Task: estimate the DFT (r2SCAN) result for CrSi2-type tantalum digermanide (P = 5 GPa).
Answer: atomic volume 16 Å^3/atom
When TaGe2 (P6222) at ambient pressure is measured, the volume is 15.79 Å³/atom (diffraction).

Q: What does rVV10 give for triclinic TiZrHf₂S₄Se₄ [P1, No. 1]?
A: The atomic volume is 24 Å^3/atom.

Task: estimate the DFT (LDA) result for tetragonal ZnHfCd [I4mm, No. 107].
Answer: atomic volume 17 Å^3/atom

Q: What does DFT (LDA) give for tetragonal tantalum arsenide (TaAs) [I4₁md, No. 109] (P = 4 GPa)?
A: The atomic volume is 16 Å^3/atom.

Q: What does hybrid DFT (HSE06) give for rhombohedral Sr₄Te₃ [R3̄m, No. 166] (P = 0.5 GPa)?
A: The atomic volume is 40 Å^3/atom.

Q: What does DFT (r2SCAN) give for tetragonal Y₂InSc₂N₅ [I4mm, No. 107]?
A: The atomic volume is 13 Å^3/atom.

Q: What does DFT (r2SCAN) give for Cu2Sb-type MnAlGe [P4/nmm] (-1% biaxial strain in the (110) plane)?
A: The atomic volume is 15 Å^3/atom.
Measurements on unstrained MnAlGe (P4/nmm) find a volume of 15.15 Å³/atom (diffraction).

Task: estimate the DFT-PBEsol result for Yb2AgPtSb2 [P-4m2].
Answer: atomic volume 24 Å^3/atom

Task: estimate the DFT (LDA) result for B1 gallium nitride.
Answer: atomic volume 9 Å^3/atom
Measurements on GaN (P63mc) find a volume of 11.52 Å³/atom (diffraction).

Q: What does hybrid DFT (HSE06) give for triclinic SnZn₂Ag₄GeS₈ [P1, No. 1]?
A: The atomic volume is 23 Å^3/atom.

Task: estimate the PET-MAD-S 1.6 (machine-learned potential) result for Sc2HfN2 [R-3m].
Answer: atomic volume 14 Å^3/atom

Task: estimate the DFT-PBEsol result for Ti2InN [C2/m].
Answer: atomic volume 14 Å^3/atom

Q: What does DFT-PBEsol give for orthorhombic AgYBaSe₃ [Cmcm, No. 63]?
A: The atomic volume is 26 Å^3/atom.
In the lab, AgYBaSe3 (Cmcm) shows a volume of 26.36 Å³/atom (diffraction).

Q: What does PET-OMat-S (machine-learned potential) give for NiIn2 [I4/mcm]?
A: The atomic volume is 19 Å^3/atom.

Q: What does DFT (LDA) give for cubic PbSrCs₂Cl₆ [Fm3̄m, No. 225]?
A: The atomic volume is 34 Å^3/atom.

Q: What does DFT-PBEsol give for monoclinic AuK₄HCl₂ [P2/m, No. 10]?
A: The atomic volume is 31 Å^3/atom.